First-principles data

formula; space group; system; functional; work function [eV]; experiment
tetragonal BaYBi; I4/mmm, no. 139; (001) facet; PBE; 1.8; -
fluorite-type AuIn2; -; (331) facet; PBE; 4.1; -
LaDySi; Pnma; (102) surface; r2SCAN; 2.8; -
AcPd; Cmcm; (010) surface; r2SCAN+rVV10; 2.5; -
tetragonal Th2Ga; I4/mcm, no. 140; (211) facet; PBE; 3.5; -
RhIn2; Fddd; (011) surface; r2SCAN; 4.4; -
cubic ScRu2Sb; Fm-3m, no. 225; (111) facet; r2SCAN+rVV10; 3.1; -
cubic Sc; Fm-3m, no. 225; (111) facet; PBE; 3.6; Sc (P63/mmc): work function = 3.5 eV
rhombohedral BaCu2Ga; R-3m, no. 166; (10-14) facet; PBE; 2.8; -
La2Co2GeSi; P4/nmm; (001) surface, no spin; r2SCAN; 2.2; -
BaSc5Ru4; P4/nmm; (001) surface; r2SCAN; 2.4; -
Rh2Ge; Pnma; (012) surface; r2SCAN; 4.7; -
orthorhombic Ra2Rh5B4; Fmmm, no. 69; (010) facet; r2SCAN; 2.0; -
ZrGa3; I4/mmm; (101) surface; r2SCAN; 4.5; -
LaNiGe; P-6m2; (11-22) surface, no spin; r2SCAN; 3.3; -
hexagonal IrB2; P63/mmc, no. 194; (10-12) facet; r2SCAN+rVV10; 5.1; -